Computed values

Ba₃MgSb₂O₉ (P6₃/mmc)
functional: DFT (r2SCAN)
volume: 14.3 Å³ per atom
lab value: volume = 14.21 Å³/atom (diffraction)

Ca₇Pd₈InTe₈O₄₈ (P1)
functional: r2SCANh
volume: 12.7 Å³ per atom